{"compound": "alpha-GeSe", "space_group": "Pnma", "system": "(100) surface, ending in Ge over Se, from the bulk band edges", "method": "r²SCAN+rVV10", "electron affinity [eV]": 3.84, "observed": "GeSe (Pnma): electron affinity = 4.27 eV (ionisation energy less the band gap)"}
{"compound": "NaZn(SO4)F", "space_group": "C2/c", "system": "(110) surface, ending in O over NaSO, from the bulk band edges", "method": "r²SCAN", "electron affinity [eV]": 2.86}
{"compound": "LiSr4Si4N8F", "space_group": "P4nc", "system": "(110) surface, ending in half a plane of N over Si, from the bulk band edges", "method": "HSE06", "electron affinity [eV]": 1.10}
{"compound": "monoclinic C14H10HgN6S2 (20-1)", "space_group": "C2/c", "system": "H (out of CH2) termination above H (out of CH), a half layer of C, a half layer of C, HN, a half layer of C, a half layer of C, CHNS, C (out of CH), CH (out of CH2), 2 N, CH2, CH, H (out of CHNS) and 2 C, from the bulk band edges", "method": "r²SCAN+rVV10", "electron affinity [eV]": 4.23}